Q: What does DFT-r2SCAN give for Ba<sub>6</sub>Mg<sub>6</sub>As<sub>5</sub>PH<sub>6</sub> (P31m, trigonal)?
A: The mean atomic volume is 22.3 Å^3/atom.

Q: What does DFT-PBEsol give for InCuHfS3 (P21/m)?
A: The mean atomic volume is 20.8 Å^3/atom.

Task: estimate the DFT-PBEsol result for Cd3ZnS3Te (R3m).
Answer: mean atomic volume 25.4 Å^3/atom

Q: What does DFT-r2SCAN give for TiCo<sub>3</sub>Al<sub>2</sub> (Cmmm, orthorhombic)?
A: The mean atomic volume is 12.0 Å^3/atom.

Task: estimate the DFT-r2SCAN result for TiMoSi<sub>4</sub> (C2/m, monoclinic).
Answer: mean atomic volume 14.2 Å^3/atom

Task: estimate the DFT-PBEsol result for Rh3Pt (I4/mmm).
Answer: mean atomic volume 13.9 Å^3/atom

Q: What does DFT-PBEsol give for RaF<sub>2</sub> (Fm-3m, cubic)?
A: The mean atomic volume is 21.1 Å^3/atom.
When it is measured, the volume is 21.52 Å³/atom (diffraction).

Q: What does DFT-PBEsol give for Bi<sub>2</sub>C<sub>3</sub>N<sub>6</sub> (R-3c, rhombohedral)?
A: The mean atomic volume is 17.8 Å^3/atom.

Q: What does PET-OMat-S (machine-learned potential) give for Zr<sub>3</sub>Nb<sub>2</sub>N<sub>5</sub> (C2/m, monoclinic)?
A: The mean atomic volume is 11.7 Å^3/atom.

Q: What does HSE06+D3 give for HfZr<sub>2</sub>S<sub>3</sub>Se<sub>3</sub> (Cm, monoclinic)?
A: The mean atomic volume is 24.6 Å^3/atom.

Task: estimate the MACE-MPA-0 (machine-learned potential) result for Ag<sub>3</sub>AuAl<sub>2</sub> (Amm2, orthorhombic).
Answer: mean atomic volume 16.8 Å^3/atom

Task: estimate the DFT-PBEsol result for V<sub>3</sub>GaC (Cmcm, orthorhombic).
Answer: mean atomic volume 11.8 Å^3/atom

Task: estimate the DFT-r2SCAN result for Sc<sub>3</sub>Cu<sub>2</sub>Al (P4/mmm, tetragonal).
Answer: mean atomic volume 17.8 Å^3/atom

Q: What does DFT-r2SCAN give for Sr2CuO2ClI (I4mm)?
A: The mean atomic volume is 20.8 Å^3/atom.

Task: estimate the MACE-MPA-0 (machine-learned potential) result for CrRh<sub>5</sub> (P-62m, hexagonal).
Answer: mean atomic volume 13.7 Å^3/atom

Task: estimate the DFT-r2SCAN result for ordered In₀.₂₅Al₀.₂₅Ga₀.₅Sb₀.₂₅As₀.₇₅ (Pmm2, #25).
Answer: mean atomic volume 25.7 Å^3/atom

Q: What does SevenNet-0 (machine-learned potential) give for AgCuGa<sub>2</sub>Se<sub>4</sub> (I-4, tetragonal)?
A: The mean atomic volume is 24.2 Å^3/atom.

Q: What does DFT-HSE06 give for Y<sub>3</sub>Pd<sub>2</sub>Ga (P4/mmm, tetragonal)?
A: The mean atomic volume is 22.1 Å^3/atom.

Task: estimate the MACE-MPA-0 (machine-learned potential) result for LaZnPO (P4/nmm, tetragonal).
Answer: mean atomic volume 18.2 Å^3/atom

Q: What does DFT-r2SCAN give for MoCuRu<sub>3</sub>Ni<sub>3</sub> (Pmm2, orthorhombic)?
A: The mean atomic volume is 12.6 Å^3/atom.

Q: What does DFT-r2SCAN give for HfTaAg (P4/nmm, tetragonal)?
A: The mean atomic volume is 18.8 Å^3/atom.

Task: estimate the DFT-PBEsol result for Ga<sub>4</sub>P<sub>3</sub>Sb (I-42m, tetragonal).
Answer: mean atomic volume 22.0 Å^3/atom

Task: estimate the DFT-r2SCAN result for Zr<sub>2</sub>SbO<sub>2</sub> (Fmmm, orthorhombic).
Answer: mean atomic volume 15.8 Å^3/atom

Task: estimate the DFT-PBEsol result for In<sub>2</sub>Sn<sub>5</sub> (Immm, orthorhombic).
Answer: mean atomic volume 26.7 Å^3/atom